First-principles data

## pyrochlore Lu2Zr2O7
HSE results
lattice constant a: 10.40 Å
density: 7.615 g/cm³
mean distance to the nearest neighbour: 2.119 Å

## CsRbThSnS4 in #10
GGA-PBEsol results
formation energy: -1.40 eV/atom

## Mo-W-Ru compound Mo3W2Ru in #123, with the lattice vectors of Ta3W2Ru
SOGGA11 results
theoretical band gap: 0.00 eV

## ordered Si0.5Ge0.5 in #12, P = 2 GPa
GGA-PBEsol results
remark: without LO-TO splitting
highest zone-center phonon frequency: 495 cm-1
measured: Si0.5Ge0.5 (diamond-type random alloy, Fd-3m): highest zone-centre phonon 490 cm⁻¹ (film, 300 K, Raman scattering)

## ordered Mg0.5Cd0.5S in #123
PET-OMAD-S (machine-learned potential) results
volume: 18.7 Å³/atom

## LaAg2GeSi in #107
TPSS results
density of states within about 0.2 eV of the Fermi level: 0.259 states/eV per atom

## Si3C in Pmn21
r²SCAN results
density of states within about 0.2 eV of the Fermi level: 0.070 states/eV per atom

## tungsten germanide WGe2 in #139, under uniaxial strain of +0.5% in the [110] direction
r²SCAN results
mean transverse strain: -0.070 %

## Cs2GeP2 in #72
PET-MAD-S 1.6 (machine-learned potential) results
shear modulus (Hill average): 8.26 GPa
Young's modulus (Hill average): 21.80 GPa
Poisson's ratio (Hill average): 0.320
longitudinal speed of sound in a polycrystal: 2.835 km/s
transverse speed of sound in a polycrystal: 1.460 km/s
elastic Debye temperature: 149.8 K

## Mo-Ru-Ni compound MoRuNi2 in #25
MACE-MPA-0 (machine-learned potential) results
bulk modulus: 230 GPa

## K4OBrI in I4mm
GGA-PBEsol results
lowest optical phonon at the zone centre (negative if imaginary): 41.57 cm⁻¹

## copper aluminum tin selenide CuAlSnSe4 in #82
LAK results
volume: 26.3 Å³/atom